Calculated properties

Within r2SCAN+rVV10, PbNi2I3Cl3 [No. 143] is found to have a V/N of 29.5 Å^3/atom.
cubic BaSnO3 was studied in r2SCAN+rVV10, where its V/N equals 14.0 Å^3/atom. Experiment gives BaSnO3 (Pm-3m) a volume of 13.87 Å³/atom (diffraction).